First-principles data

cubic intermetallic Pd2AuBi [Fm-3m]; PBE; elastic constant C44 41.24 GPa; Poisson's ratio from the Hill-averaged bulk and shear moduli 0.404
trigonal aluminum copper indium oxide AlCu2InO4 [P-3m1]; MACE-MPA-0 (machine-learned potential); elastic constant C44 23.80 GPa; Poisson's ratio from the Hill-averaged bulk and shear moduli 0.352; longitudinal wave speed cL in a polycrystal 5.763 km s⁻¹; transverse sound velocity vt of the polycrystalline aggregate 2.755 km s⁻¹; elastic-constant Debye temperature TD 399.9 K
tetragonal Al3AsP2 [I-4m2], on the lattice of Ga3P2As; MACE-MPA-0+D3(BJ) (machine-learned potential); elastic constant C44 58.71 GPa; Poisson's ratio from the Hill-averaged bulk and shear moduli 0.311; longitudinal wave speed cL in a polycrystal 7.278 km s⁻¹; transverse sound velocity vt of the polycrystalline aggregate 3.808 km s⁻¹; elastic-constant Debye temperature TD 459.0 K
trigonal Al6AsP5 [P3m1]; GFN1-xTB (tight binding); elastic constant C44 29.34 GPa
tetragonal lead tin hafnium oxide PbSnHf2O6 [P4/mmm]; MACE-MPA-0 (machine-learned potential); elastic constant C44 58.88 GPa; Poisson's ratio from the Hill-averaged bulk and shear moduli 0.303; longitudinal wave speed cL in a polycrystal 5.504 km s⁻¹; transverse sound velocity vt of the polycrystalline aggregate 2.924 km s⁻¹; elastic-constant Debye temperature TD 400.8 K
rhombohedral Ge2MgO6Zn [R3]; MACE-MPA-0 (machine-learned potential); elastic constant C44 86.38 GPa; Poisson's ratio from the Hill-averaged bulk and shear moduli 0.273; longitudinal wave speed cL in a polycrystal 7.464 km s⁻¹; transverse sound velocity vt of the polycrystalline aggregate 4.170 km s⁻¹; elastic-constant Debye temperature TD 644.2 K
trigonal barium europium silicide Ba2EuSi6 [P-3m1]; PET-OMat-S (machine-learned potential); elastic constant C44 47.02 GPa; Poisson's ratio from the Hill-averaged bulk and shear moduli 0.262; longitudinal wave speed cL in a polycrystal 4.509 km s⁻¹; transverse sound velocity vt of the polycrystalline aggregate 2.562 km s⁻¹; elastic-constant Debye temperature TD 294.0 K
rhombohedral MnSeTeZn [R-3m]; PET-OMat-S (machine-learned potential); elastic constant C44 24.17 GPa
hexagonal cobalt molybdenum vanadium arsenide Co2MoVAs4 [P-6m2]; PET-OMat-S (machine-learned potential); elastic constant C44 106.8 GPa
rhombohedral lithium thallium fluoride LiTlF4 [R-3m]; SevenNet-0 (machine-learned potential); elastic constant C44 30.62 GPa; Poisson's ratio from the Hill-averaged bulk and shear moduli 0.391; longitudinal wave speed cL in a polycrystal 3.519 km s⁻¹; transverse sound velocity vt of the polycrystalline aggregate 1.488 km s⁻¹; elastic-constant Debye temperature TD 214.3 K
CuAu-ordered silver indium selenide [P-4m2]; LDA (remark: doubtful); elastic constant C44 20.94 GPa; Poisson's ratio from the Hill-averaged bulk and shear moduli 0.394; longitudinal wave speed cL in a polycrystal 3.647 km s⁻¹; transverse sound velocity vt of the polycrystalline aggregate 1.528 km s⁻¹; elastic-constant Debye temperature TD 172.7 K [experiment: AgInSe2 (chalcopyrite, I-42d): Debye temperature 138 K (single crystal); AgInSe2 (tetragonal chalcopyrite, I-42d): longitudinal speed of sound 3.296 km/s (ceramic, ultrasonic resonance interference), transverse speed of sound 1.515 km/s (ceramic, ultrasonic resonance interference)]
hexagonal intermetallic LiPd [P-6m2]; SevenNet-l3i5 (machine-learned potential); elastic constant C44 18.46 GPa; Poisson's ratio from the Hill-averaged bulk and shear moduli 0.345; longitudinal wave speed cL in a polycrystal 4.119 km s⁻¹; transverse sound velocity vt of the polycrystalline aggregate 2.006 km s⁻¹; elastic-constant Debye temperature TD 276.8 K
4H-germanium [P6_3/mmc]; GFN1-xTB (tight binding); elastic constant C44 27.79 GPa
cubic WS3 (tungsten trisulfide) [Pm-3m]; PBEsol; elastic constant C44 23.59 GPa; Poisson's ratio from the Hill-averaged bulk and shear moduli 0.314; longitudinal wave speed cL in a polycrystal 5.913 km s⁻¹; transverse sound velocity vt of the polycrystalline aggregate 3.077 km s⁻¹; elastic-constant Debye temperature TD 350.9 K
tetragonal intermetallic FeRh2Pd [P4mm]; PET-OMat-S (machine-learned potential); elastic constant C44 105.3 GPa; Poisson's ratio from the Hill-averaged bulk and shear moduli 0.283; longitudinal wave speed cL in a polycrystal 5.111 km s⁻¹; transverse sound velocity vt of the polycrystalline aggregate 2.812 km s⁻¹; elastic-constant Debye temperature TD 387.2 K
trigonal C4HfSi3 [P3m1]; GFN1-xTB (tight binding) (remark: doubtful: the cell is unstable against strain in DFT); elastic constant C44 3.37 GPa
cubic intermetallic PtCu3 [Pm-3m]; PBEsol; elastic constant C44 97.84 GPa; Poisson's ratio from the Hill-averaged bulk and shear moduli 0.355; longitudinal wave speed cL in a polycrystal 4.687 km s⁻¹; transverse sound velocity vt of the polycrystalline aggregate 2.222 km s⁻¹; elastic-constant Debye temperature TD 322.2 K
rock-salt vanadium carbide [Fm-3m]; AM05; elastic constant C44 198.5 GPa; Poisson's ratio from the Hill-averaged bulk and shear moduli 0.217; longitudinal wave speed cL in a polycrystal 10.31 km s⁻¹; transverse sound velocity vt of the polycrystalline aggregate 6.197 km s⁻¹; elastic-constant Debye temperature TD 992.4 K [experiment: Poisson's ratio 0.22 (298 K)]
CuAu-I ordered As2GaIn; MACE-MPA-0 (machine-learned potential); elastic constant C44 36.40 GPa; Poisson's ratio from the Hill-averaged bulk and shear moduli 0.307; hardness (Vickers, empirical estimate) 3.714 GPa; longitudinal wave speed cL in a polycrystal 4.131 km s⁻¹; transverse sound velocity vt of the polycrystalline aggregate 2.179 km s⁻¹; elastic-constant Debye temperature TD 242.4 K
WC-type HfS [P-6m2]; PBE; elastic constant C44 141.2 GPa; Poisson's ratio from the Hill-averaged bulk and shear moduli 0.244; longitudinal wave speed cL in a polycrystal 5.248 km s⁻¹; transverse sound velocity vt of the polycrystalline aggregate 3.054 km s⁻¹; elastic-constant Debye temperature TD 391.0 K
tetragonal C8Si4Ta3W [I-4m2]; PET-OMAD-S (machine-learned potential); elastic constant C44 68.98 GPa
SrCaHf2O6 [P4/mmm]; SevenNet-0+D3(BJ) (machine-learned potential); elastic constant C44 62.27 GPa; Poisson's ratio from the Hill-averaged bulk and shear moduli 0.277; longitudinal wave speed cL in a polycrystal 6.421 km s⁻¹; transverse sound velocity vt of the polycrystalline aggregate 3.566 km s⁻¹; elastic-constant Debye temperature TD 492.9 K
SnGeS2 [R-3m]; SevenNet-l3i5 (machine-learned potential); elastic constant C44 43.86 GPa
tetragonal Ge5Si3Sn2 [I-4m2]; GFN1-xTB (tight binding); elastic constant C44 35.75 GPa; Poisson's ratio from the Hill-averaged bulk and shear moduli 0.311; hardness (Vickers, empirical estimate) 4.602 GPa; longitudinal wave speed cL in a polycrystal 4.942 km s⁻¹; transverse sound velocity vt of the polycrystalline aggregate 2.587 km s⁻¹; elastic-constant Debye temperature TD 294.7 K